With PBE, we obtain for SnGeSi4N8 (Pm) (+3% biaxial strain in the (001) plane) an orientationally averaged effective hole mass (harmonic average) of 1.164 mₑ and a mean in-plane normal stress in the tension-positive convention of 9.293 GPa.

With SCAN, we obtain for WTa (Cmm2) an average DOS within approximately ±0.2 eV of the Fermi level of 0.697 states/eV per atom.

Calculations on Li2SbNbO6 (R-3) with r2SCAN yield a Debye temperature (elastic) of 691.2 K.

Calculations on Zr2SrBaO6 (Amm2) (uniaxial strain ε = -1.2% along [001]) with r2SCAN (remark: doubtful) yield a V/N of 14.5 Å3/atom.

Calculations on Zr3Hf2CN4 (R-3m) (under biaxial strain of +1% in the (0001) plane) with r2SCAN yield a relative change in the (0001) interplanar spacing of -0.748 %.

Calculations on NbTaO5 (Pm) (under biaxial strain of +2.4% in the (010) plane) with PBE yield a strain energy of 20.13 meV/atom and a mean in-plane normal stress in the tension-positive convention of 8.517 GPa.

Calculations on Mo3WS6Se2 (Cm) (1.5 GPa) with r2SCAN+D3(BJ) yield an orientationally averaged effective hole mass (harmonic average) of 0.709 mₑ.

With PBE, we obtain for CdPbS2 (P3m1) (2 GPa) a unit-cell edge length a of 4.180 angstrom, a c-axis length of 7.739 angstrom, a density of 5.440 g/cm3, an average nearest-neighbor distance of 2.604 angstrom, a shortest Pb–neighbor distance in the first coordination shell of 2.760 angstrom and a maximum distance from Pb to its first-shell neighbors of 3.041 angstrom.

Calculations on ScTaInC (P-6m2) (P-6m2 order with 0% unlike pairs) with PBE yield an average DOS within approximately ±0.4 eV of the Fermi level of 0.449 states/eV per atom and a relative energy taking the P-6m2 atomic ordering with 33% unlike-species pairs as zero of 87.72 meV/atom.

Calculations on CdCuCl4 (I-4) with MACE-MPA-0 (machine-learned potential) yield a Hill shear modulus of 4.96 GPa, an isotropic Young's modulus in the Voigt–Reuss–Hill (VRH) scheme of 12.23 GPa, a C11 of 17.77 GPa, a C12 of -0.88 GPa, a C13 of 5.07 GPa and a C33 of 14.69 GPa.

Calculations on MnSe2O6 (P21/c) with WC yield a largest on-site spin moment of 2.614 Bohr magnetons.

With LDA, we obtain for Ge (Ia-3) (at 2.5 GPa) a V/N of 19.5 Å3/atom. When Ge (Fd-3m) at ambient pressure is measured, the volume is 22.63 Å³/atom (diffraction).

With PET-MAD-S 1.6 (machine-learned potential), we obtain for MoWTaP3 (P3m1) a heat of formation of -0.68 eV per atom.

Calculations on Cd2STe (P3m1) with PBEsol (remark: without LO-TO splitting) yield a maximum zone-center phonon frequency (no LO-TO splitting) of 258 1/cm.

With PBEsol+D3(BJ), we obtain for Ga6P5As (Pmm2) a calculated E_g of 1.33 eV.

Calculations on AuCuGa2O4 (P-6m2) with MACE-MPA-0 (machine-learned potential) yield a lowest zone-center optical phonon frequency (negative if imaginary) of 46.25 1/cm.

With WC, we obtain for δ-HAlO2 (Pmn2_1) a lowest zone-center optical phonon frequency (negative if imaginary) of 177.1 1/cm.

With PBEsol, we obtain for Ti4HfN5 (R-3m) a V/N of 9.7 Å3/atom.

With r2SCAN, we obtain for Sr2TiPbO6 (P4/mmm) a calculated E_g of 0.53 eV.

With PBE, we obtain for FeMnAs2O6 (Cm) (under biaxial strain of +0.5% in the (001) plane) a total magnetic moment per atom of 0.84 Bohr magnetons per atom.

Calculations on HfTi2VO8 (P2) (-1% uniaxial strain along [010]) with PET-OMat-S (machine-learned potential) yield a V/N of 12.3 Å3/atom.

With SevenNet-l3i5 (machine-learned potential), we obtain for FeCo2Ni (I4/mmm) a Hill shear modulus of 95.37 GPa, an isotropic Young's modulus in the Voigt–Reuss–Hill (VRH) scheme of 247.7 GPa, a C11 of 261.5 GPa, a C12 of 200.2 GPa, a C13 of 152.3 GPa and a C33 of 312.8 GPa.

With revPBE, we obtain for L12 Ni3Fe (Pm-3m) a V/N of 11.4 Å3/atom. Experimentally, it has a volume of 11.14 Å³/atom (diffraction).

With rigid-ion Morse (force field), we obtain for ZnMgO2 (P3m1) (under biaxial strain of -1.5% in the (0001) plane) a strain energy of 2.764 meV/atom and a mean in-plane normal stress in the tension-positive convention of -2.589 GPa.

Calculations on SnMgNi2 (Fm-3m) with PET-OMat-S (machine-learned potential) yield a V/N of 14.6 Å3/atom. In experiments on it, the volume is 14.17 Å³/atom (diffraction).

With vdW-DF, we obtain for TiMgO3 (P4mm) a calculated minimum direct energy gap of 3.153 eV. In the lab, TiMgO3 (R-3) shows a band gap of 3.7 eV (298 K).

Calculations on Mo4S4SeTe3 (Pm) with LDA (remark: doubtful) yield an electron effective mass m* of 0.70 mₑ.

Calculations on ZrSSe (P3m1) with GW (G0W0 from PBE) yield a calculated E_g of 1.06 eV. Experimentally, ZrSSe (alloy, P-3m1) has a band gap of 1.32 eV (optical absorption).

With WC, we obtain for GeSnO4 (P-4m2) a heat of formation of -1.47 eV per atom.

With PBEsol, we obtain for NbHfSr2O6 (I4/m) (under biaxial strain of -1.5% in the (100) plane) a calculated E_g of 0.00 eV.

With mBJ, we obtain for Ti2LaKO6 (Fm-3m) (remark: doubtful) an electron effective mass m* of 1.05 mₑ.

Calculations on CoZnS2 (Cm) with PBEsol yield a largest on-site spin moment of 1.627 Bohr magnetons.